KMgSb in P4/nmm by PW91 -> cell volume per atom 33 Å³/atom; vs lab value: volume 31.65 Å³/atom (diffraction)
W3MoO12 in Amm2, -1.2% uniaxial strain along [010] by PET-MAD-S 1.6 (machine-learned potential) -> cell volume per atom 14 Å³/atom